Computed values

Formula & Space group & System & experiment & Method & Remark & Result \\
\hline
GaAl3O6 & R3, no. 146 & Zn_Al defect (site 2 of 3), sublattice concentration 1/12 & GaAl3O6 (alloy, R-3c): band gap 7.88 eV (film, XPS energy-loss onset) & RPBE+D3 & - & computed widest gap near the Fermi level 4.188 eV; computed gap between filled and empty levels 0.000 eV \\
SnSiS4 & P-4m2, no. 115 & - & - & B3LYP & - & computed widest gap near the Fermi level 2.756 eV; computed gap between filled and empty levels 2.756 eV \\
Bi2Sb4Te9 & - & neutral Sb_Te defect (site 3 of 9) in a sheet, periodic cell with 30 atoms & - & DFT-r2SCAN & - & computed widest gap near the Fermi level 0.762 eV; computed gap between filled and empty levels 0.000 eV \\
WSSe & P-6m2, no. 187 & - & WSSe (P3m1): optical gap 1.84 eV (film, 1 layer, photoluminescence band centre) & DFT-HSE06 & doubtful: the step to a band edge, which was taken from another method's bands, may not hold here & computed widest gap near the Fermi level 1.443 eV; computed gap between filled and empty levels 1.443 eV \\
Pb3SSeTe & P3m1 & Al substituting for Pb (next to 3 S and 3 Te), 1 in 12 & - & DFT-HSE06 & - & computed widest gap near the Fermi level 0.984 eV; computed gap between filled and empty levels 0.000 eV \\
InSbNi2O6 & R3, no. 146 & neutral Vac_Sb defect, periodic cell with 40 atoms & - & TPSS & not the ground state & computed widest gap near the Fermi level 0.237 eV; computed gap between filled and empty levels 0.237 eV \\
CdZnAl4O8 & F-43m & neutral O vacancy (next to 3 Al and 1 Zn), 28-atom cell & - & DFT (LDA) & - & computed widest gap near the Fermi level 1.930 eV; computed gap between filled and empty levels 1.930 eV \\
CuPt-ordered Ga2PAs & - & Se_As defect, sublattice concentration 1/7 & undoped Ga2PAs (alloy, F-43m): band gap 2.0 eV (300 K) & DFT-PBEsol & - & computed widest gap near the Fermi level 0.932 eV; computed gap between filled and empty levels 0.000 eV \\
w-AlN & - & P_N defect, sublattice concentration 1/18 & undoped AlN (P63mc): band gap 6.02 eV & PBE0 & - & computed widest gap near the Fermi level 4.976 eV; computed gap between filled and empty levels 4.976 eV \\
AgBS2 & I-42d & - & - & DFT-PBE & - & computed widest gap near the Fermi level 2.038 eV; computed gap between filled and empty levels 2.038 eV \\
Mg8S7Se & P3m1, no. 156 & - & - & DFT-PBE & - & computed widest gap near the Fermi level 2.660 eV; computed gap between filled and empty levels 2.660 eV \\
CoMgGeO4 & Imma, no. 74 & - & - & PBEsol+U & doubtful & computed widest gap near the Fermi level 1.390 eV \\
AlGa3As4 & P3m1, no. 156 & neutral Al_Ga defect (site 2 of 3), periodic cell with 32 atoms & Ga0.75Al0.25As (alloy, F-43m): band gap 1.81 eV (film, 300 K, direct, reflectivity) & HSE06@PBE & - & computed widest gap near the Fermi level 1.173 eV; computed gap between filled and empty levels 1.173 eV \\
HgCdSSe & P3m1, no. 156 & neutral Se_Hg defect, periodic cell with 36 atoms & - & DFT-r2SCAN & - & computed widest gap near the Fermi level 0.412 eV; computed gap between filled and empty levels 0.412 eV \\
ScInAl2O6 & P-3m1 & Ge substituting for Al, 1 in 6 & - & DFT-PBEsol & - & computed widest gap near the Fermi level 2.279 eV; computed gap between filled and empty levels 0.000 eV \\
AgNa3S2 & Ibam, no. 72 & neutral S_Ag defect, periodic cell with 24 atoms & - & DFT-HSE06 & - & computed widest gap near the Fermi level 2.005 eV; computed gap between filled and empty levels 1.014 eV; net spin moment of the cell 1 μB; largest spin moment on one atom 0.311 μB \\
spinel Si3N4 & - & Ge_Si defect (6-fold site), sublattice concentration 1/12 & undoped Si3N4 (c (cubic), Fd-3m): band gap 4.8 eV & DFT-PBE & - & computed widest gap near the Fermi level 2.689 eV; computed gap between filled and empty levels 2.689 eV \\
cristobalite-type GeO2 & P4_12_12, no. 92 & neutral F_i defect, periodic cell with 24 atoms & undoped GeO2 (amorphous): optical gap 5.63 eV & HSE06@PBE & doubtful & computed widest gap near the Fermi level 2.650 eV \\
Zn5S3SeTe & Cm & - & - & PBE0@PBE & - & computed widest gap near the Fermi level 1.791 eV; computed gap between filled and empty levels 1.791 eV \\
Ge3SiO8 & C2/m, no. 12 & neutral Si_Ge defect (site 2 of 2), periodic cell with 36 atoms & - & HSE06@PBE & - & computed widest gap near the Fermi level 4.317 eV; computed gap between filled and empty levels 4.317 eV \\
monoclinic ZrO2 & - & N_O defect (4-fold site), 12.5% N doping & undoped ZrO2 (P21/c): band gap 5.5 eV & DFT-PBE & - & computed widest gap near the Fermi level 2.511 eV; computed gap between filled and empty levels 0.244 eV \\
Ge3Si3N8 & P-6, no. 174 & - & - & SCAN & - & computed widest gap near the Fermi level 3.718 eV; computed gap between filled and empty levels 3.718 eV \\
MgGeSSe & R3m, no. 160 & neutral Vac_S defect, periodic cell with 28 atoms & - & DFT-PBEsol & - & computed widest gap near the Fermi level 0.923 eV; computed gap between filled and empty levels 0.923 eV \\
Zn3MgO4 & P3m1, no. 156 & N_O defect (site 4 of 4), sublattice concentration 1/16 & Zn3MgO4 (alloy, P63mc): band gap 3.83 eV (film, optical absorption) & DFT-PBE & - & computed widest gap near the Fermi level 1.056 eV; computed gap between filled and empty levels 0.000 eV \\